formula & space group & system & functional & volume [Å³/atom] & measured \\
\hline
Ta$_{2}$Ir$_{3}$Co$_{3}$ & P$\bar{6}$m2 & - & PET-OMat-S (machine-learned potential) & 14 & - \\
NbCo$_{2}$Sn & Fm$\bar{3}$m & - & r2SCAN & 15 & volume = 14.56 Å³/atom (diffraction) \\
HfZrPt12In2 & I4/mmm & - & HSE06 & 16 & - \\
Sr$_{2}$Ir & C2/m & - & r2SCAN & 32 & - \\
W$_{2}$GaC & P6$_{3}$/mmc & - & HSE06 & 13 & - \\
Sr$_{2}$Au$_{3}$AlPb$_{4}$ & P$\bar{4}$m2 & - & r2SCAN & 27 & - \\
MgHfYAg & P4mm & - & PBEsol & 22 & - \\
Pb3Zn4S5Se2 & R3m & - & r2SCAN & 26 & - \\
TiW$_{2}$TaC$_{4}$ & P2/m & - & PBEsol & 10 & - \\
Rb$_{2}$SiH$_{6}$ & Fm$\bar{3}$m & -3% (111) biaxial strain & PET-OMAD-S (machine-learned potential) & 14 & - \\
Cs$_{2}$PdF$_{3}$Br & Amm2 & -1.5% (001) biaxial strain & PBEsol & 25 & - \\
AgSe & I4/m & uniaxially strained by -1.2% along [001] & r2SCAN & 25 & - \\